Crystal; Symmetry; Method; Result; experiment
cubic elpasolite Cs2KMnF6; -; r2SCAN; "modulus of elasticity in shear (isotropic) 18.7 GPa; Young's modulus (isotropic average) 48.5 GPa; effective isotropic Poisson ratio 0.294"; -
cubic boron arsenide; No. 216; optB88-vdW; "modulus of elasticity in shear (isotropic) 125 GPa; Young's modulus (isotropic average) 284 GPa; effective isotropic Poisson ratio 0.136; elastic stiffness coefficient c11 265 GPa; elastic stiffness coefficient c12 62.6 GPa; elastic stiffness coefficient c13 62.6 GPa"; shear modulus = 128 GPa (zincblende, single crystal, averaged), Young's modulus = 388 GPa (cubic, single crystal), Poisson's ratio = 0.22 (cubic), C11 = 285 GPa (zinc blende, single crystal, surface acoustic waves and picosecond ultrasonics), C12 = 79.5 GPa (zinc blende, single crystal, from C11 and literature bulk modulus)
monazite-type cerium phosphate; -; revPBE+D3; "modulus of elasticity in shear (isotropic) 51.3 GPa; Young's modulus (isotropic average) 133 GPa; effective isotropic Poisson ratio 0.297; elastic stiffness coefficient c11 234 GPa; elastic stiffness coefficient c12 67.2 GPa; elastic stiffness coefficient c13 66.1 GPa"; shear modulus = 58 GPa (polycrystal), Young's modulus = 150 GPa (polycrystal)
tongbaite (chrome carbide); -; r2SCAN; "modulus of elasticity in shear (isotropic) 166 GPa; Young's modulus (isotropic average) 402 GPa; effective isotropic Poisson ratio 0.213; elastic stiffness coefficient c11 343 GPa; elastic stiffness coefficient c12 144 GPa; elastic stiffness coefficient c13 144 GPa"; shear modulus = 182 GPa (polycrystal, ultrasonic interferometry), Young's modulus = 373 GPa (orthorhombic, ceramic), Poisson's ratio = 0.22 (orthorhombic)
potassium magnesium carbonate; No. 166; HSE06; "modulus of elasticity in shear (isotropic) 28.6 GPa; Young's modulus (isotropic average) 73.3 GPa; effective isotropic Poisson ratio 0.280; elastic stiffness coefficient c11 162 GPa; elastic stiffness coefficient c12 52.3 GPa; elastic stiffness coefficient c13 23.8 GPa"; -
beryllium carbide; No. 225; BEEF-vdW; "modulus of elasticity in shear (isotropic) 239 GPa; Young's modulus (isotropic average) 519 GPa; effective isotropic Poisson ratio 0.0859; elastic stiffness coefficient c11 585 GPa; elastic stiffness coefficient c12 20.7 GPa; elastic stiffness coefficient c13 20.7 GPa"; Young's modulus = 350 GPa, Poisson's ratio = 0.1 (ceramic, 298 K, hot pressed, 92% dense, 90-96% pure)
gadolinium iron borate; No. 155; RPBE; "modulus of elasticity in shear (isotropic) 48.4 GPa; Young's modulus (isotropic average) 130 GPa; effective isotropic Poisson ratio 0.347; elastic stiffness coefficient c11 267 GPa; elastic stiffness coefficient c12 151 GPa; elastic stiffness coefficient c13 81.5 GPa"; -
tetragonal dimolybdenum nitride; -; vdW-DF-cx; "modulus of elasticity in shear (isotropic) 103 GPa; Young's modulus (isotropic average) 280 GPa; effective isotropic Poisson ratio 0.354; elastic stiffness coefficient c11 592 GPa; elastic stiffness coefficient c12 154 GPa; elastic stiffness coefficient c13 247 GPa"; Mo2N (fcc, Fm-3m): Young's modulus = 401 GPa (film, nanoindentation)
perovskite NaOsO3; -; r2SCAN+D4; "modulus of elasticity in shear (isotropic) 99.8 GPa; Young's modulus (isotropic average) 250 GPa; effective isotropic Poisson ratio 0.254; elastic stiffness coefficient c11 303 GPa; elastic stiffness coefficient c12 75.5 GPa; elastic stiffness coefficient c13 153 GPa"; -
beryllium; No. 194; BLYP; "modulus of elasticity in shear (isotropic) 151 GPa; Young's modulus (isotropic average) 320 GPa; effective isotropic Poisson ratio 0.0591; elastic stiffness coefficient c11 299 GPa; elastic stiffness coefficient c12 24.9 GPa; elastic stiffness coefficient c13 21.4 GPa"; shear modulus = 140 GPa (polycrystal, extruded structural-grade beryllium), Young's modulus = 290 GPa (hcp), Poisson's ratio = 0.05 (isotropic), C11 = 292.3 GPa (hcp, single crystal, 298 K), C12 = 26.7 GPa (hcp, single crystal), C13 = 14 GPa (hcp, single crystal)
cubic Laves phase ZrFe2; -; r2SCAN; "modulus of elasticity in shear (isotropic) 86.0 GPa; Young's modulus (isotropic average) 212 GPa; effective isotropic Poisson ratio 0.234; elastic stiffness coefficient c12 84.3 GPa; elastic stiffness coefficient c13 84.3 GPa; elastic stiffness coefficient c44 95.9 GPa"; shear modulus = 75.6 GPa (longitudinal and transverse sound velocities), Young's modulus = 186 GPa (polycrystal, sound velocities), Poisson's ratio = 0.26 (polycrystal, derived from the sound-velocity E and G of Okada et al.)
LaPdBi; F-43m; BEEF-vdW; "modulus of elasticity in shear (isotropic) 29.1 GPa; Young's modulus (isotropic average) 75.9 GPa; effective isotropic Poisson ratio 0.303; elastic stiffness coefficient c11 110 GPa; elastic stiffness coefficient c12 41.2 GPa; elastic stiffness coefficient c13 41.2 GPa"; Young's modulus = 83 GPa (half-Heusler, polycrystal, PEM)